First-principles data

A sheet of HfZrSe6 was studied in PBE (remark: doubtful), where its electron affinity equals 4.9 eV.

a B20 ReSi(0 0 1) slab (9.5 Å thick) was studied in r²SCAN+rVV10, where its work function equals 4.6 eV.

Within LDA, rhombohedral AsP₃ [R-3m, #166] is found to have a bulk modulus of 65 GPa.

cubic BAs was studied in LAK (remark: doubtful: it includes the strain energy of another functional's geometry), where its formation energy equals -0.1 eV/atom.

Within PBE, a cubic CuAu₃(1 1 1) slab [Pm-3m, #221] (6.9 Å thick) (remark: doubtful: it includes the strain energy of another functional's geometry) is found to have a surface energy of 1.0 J/m2.

Within r2SCAN, an orthorhombic CsBaI₃(0 0 1) slab [Pnma, #62] (10.1 Å thick) is found to have a surface energy of 0.2 J/m2.

Within r²SCAN+D3(BJ), a two-dimensional crystal of monoclinic ordered InSe₀.₅S₀.₅ [Pm, #6] (2L) is found to have a mean distance to the nearest neighbour of 2.554 Å, a height between the outermost atoms of 13.79 Å and a mean spacing of the layers of 8.372 Å.

Within RPBE, a neutral vacant Ti site in tetragonal Ta₃TiC₄ [P4/mmm, #123] (32 atoms/cell) is found to have a density of states within about 0.4 eV of the Fermi level of 0.248 states/eV per atom.

A thin film exposing the (11-20) face of GaAl₂Sb₃ (around 9 Å thick, {110} surface in the parent cubic setting, substitutional Bi on the outermost Sb sites) was studied in PBE, where its electron affinity equals 3.8 eV.

monoclinic ordered W₀.₂₅Mo₀.₇₅Se₀.₇₅S₀.₇₅Te₀.₅ [Pm, #6] was studied in optB88-vdW, where its hole mass (harmonic mean over directions) equals 1.640 m_e and its energy of mixing from WMo3Se6Te2 and WMo3S6Te2 in the Pm structure equals -2.051 meV/atom.

Within PBE+D3(BJ), an alpha-quartz GeO₂(0001) slab (5.7 Å thick) (remark: doubtful: it includes the strain energy of another functional's geometry) is found to have a surface energy of 1.8 J/m2.

Within GFN1-xTB (tight binding), AlIn2GaP4 [Pm] is found to have an elastic Debye temperature of 327.3 K.

chalcopyrite CuGaSe₂ [I-42d, #122] was studied in HSE06, where its calculated smallest direct gap equals 1.455 eV. In the lab, it shows a band gap of 1.7 eV (experimental value quoted from Samanta).

Within PBE+D3, an alpha-CuInSe₂(1 1 0) slab (8.3 Å thick) is found to have a calculated band gap of 0.6 eV. Measurements on bulk CuInSe2 (chalcopyrite, I-42d) find a band gap of 0.99 eV.

cubic ordered BeTe₀.₂₅Se₀.₇₅ [P-43m, #215] was studied in HSE06@PBE, where its calculated widest gap near the Fermi level equals 2.824 eV and its calculated gap between filled and empty levels equals 2.824 eV.

monoclinic Ta₅Nb [P2/m, #10] was studied in PET-OMAD-S (machine-learned potential), where its volume equals 18 Å³/atom.

Within PBE, orthorhombic IrCuAl₂ [Cmme, #67] is found to have a formation energy of -0.7 eV/atom.

A neutral Se vacancy in rock-salt PbSe [Fm-3m] (32-atom cell) was studied in AM05 (remark: doubtful: the moment doesn't fit the electron count, so bands are partly filled on this k-mesh), where its net spin moment of the cell equals 0.748 μB and its largest spin moment on one atom equals 0.051 μB.

A C-on-N substitution in tetragonal Ge₂SiN₄ [I-42d, #122] (substitution level 1/16) was studied in PBE+D3 (remark: doubtful: it includes the strain energy of another functional's geometry), where its substitution energy equals 2.4 eV.

Within PBEsol, IrPd2NiGe2 [P4/nmm] is found to have a lowest optical phonon at the zone centre (negative if imaginary) of 26.54 cm⁻¹.

Within r2SCAN, a neutral Cu interstitial in Ba2FeNbO6 [P4/mmm] (30-atom cell) (remark: not the ground state) is found to have a largest shift of a host atom of 0.432 Å.

triclinic ordered Mg₀.₅Zn₁.₅Cd₃In₃ [P1, #1] was studied in PET-OMat-S (machine-learned potential), where its volume equals 23 Å³/atom.

Within HSE06@PBE, a rhombohedral Rb₂O(10-11) slab [R-3m, #166] (7.3 Å thick) is found to have a calculated smallest direct gap of 1.731 eV.

hexagonal TiNb₃C₂N₂ [P-6m2, #187] was studied in r2SCAN, where its density of states within about 0.2 eV of the Fermi level equals 0.405 states/eV per atom, its shear modulus (Hill average) equals 128.6 GPa, its Young's modulus (Hill average) equals 338.1 GPa, its elastic constant C11 equals 566.8 GPa, its elastic constant C12 equals 183.7 GPa and its elastic constant C13 equals 153.4 GPa.